{"formula": "ZrMnFe", "sg": "Amm2", "xc": "DFT-r2SCAN", "largest site-resolved magnetic moment [μ_B]": 3.12, "J_s [T]": 0.72, "magnitude of the spin polarization at the Fermi level [%]": 10, "FM stabilisation energy against the most favourable competing order [meV per magnetic atom]": -34}
{"formula": "AlCo2Si", "sg": "Fm-3m", "xc": "DFT-r2SCAN", "largest site-resolved magnetic moment [μ_B]": 0.74, "J_s [T]": 0.33, "magnitude of the spin polarization at the Fermi level [%]": 56, "FM stabilisation energy against the most favourable competing order [meV per magnetic atom]": 59}
{"formula": "ZrZn4Cd11Te16", "sg": "I-42m", "xc": "r2SCAN+rVV10", "remark": "the magnetic order is undecided", "largest site-resolved magnetic moment [μ_B]": 1.03, "J_s [T]": 0.02, "FM stabilisation energy against the most favourable competing order [meV per magnetic atom]": 0.0}
{"formula": "CoFe14Tc", "sg": "Cmmm", "xc": "DFT-r2SCAN", "largest site-resolved magnetic moment [μ_B]": 2.84, "J_s [T]": 2.34, "magnitude of the spin polarization at the Fermi level [%]": 13, "FM stabilisation energy against the most favourable competing order [meV per magnetic atom]": 92}
{"formula": "Ni9ZnO10", "sg": "P-1", "xc": "DFT-HSE06", "largest site-resolved magnetic moment [μ_B]": 1.69, "J_s [T]": 0.13, "FM stabilisation energy against the most favourable competing order [meV per magnetic atom]": -94}
{"formula": "TiCr2O5", "sg": "C2/c", "xc": "DFT-HSE06", "largest site-resolved magnetic moment [μ_B]": 2.38, "J_s [T]": 0.00, "FM stabilisation energy against the most favourable competing order [meV per magnetic atom]": -26}
{"formula": "Co16CdGe7O32", "sg": "Cm", "xc": "DFT-HSE06", "largest site-resolved magnetic moment [μ_B]": 2.96, "J_s [T]": 0.00, "FM stabilisation energy against the most favourable competing order [meV per magnetic atom]": -6}
{"formula": "orthorhombic CrB", "xc": "DFT-r2SCAN", "largest site-resolved magnetic moment [μ_B]": 0.59, "J_s [T]": 0.00, "magnitude of the spin polarization at the Fermi level [%]": 0.00, "FM stabilisation energy against the most favourable competing order [meV per magnetic atom]": -8}
{"formula": "InCo6Sc12", "sg": "Im-3", "xc": "DFT-r2SCAN", "largest site-resolved magnetic moment [μ_B]": 0.80, "J_s [T]": 0.03, "magnitude of the spin polarization at the Fermi level [%]": 34, "FM stabilisation energy against the most favourable competing order [meV per magnetic atom]": 12}
{"formula": "FeHfSi", "sg": "Pnma", "xc": "DFT-r2SCAN", "largest site-resolved magnetic moment [μ_B]": 2.24, "J_s [T]": 0.52, "magnitude of the spin polarization at the Fermi level [%]": 70}
{"formula": "Mn2LaSi2", "sg": "I4/mmm", "xc": "DFT-PBEsol", "remark": "the magnetic order is undecided", "largest site-resolved magnetic moment [μ_B]": 1.75, "J_s [T]": 0.00, "magnitude of the spin polarization at the Fermi level [%]": 0.00, "FM stabilisation energy against the most favourable competing order [meV per magnetic atom]": -3, "observed": "ordered moment 2.74 μB (for Mn, 4.2 K, neutron powder diffraction), saturation moment per atom 0.616 μB (ThCr2Si2 type, powder, 4.2 K, at 20 kOe, Faraday method)"}
{"formula": "AlNi5Fe2", "sg": "I4/mmm", "xc": "DFT-r2SCAN", "largest site-resolved magnetic moment [μ_B]": 2.96, "J_s [T]": 1.05, "magnitude of the spin polarization at the Fermi level [%]": 38, "FM stabilisation energy against the most favourable competing order [meV per magnetic atom]": 11}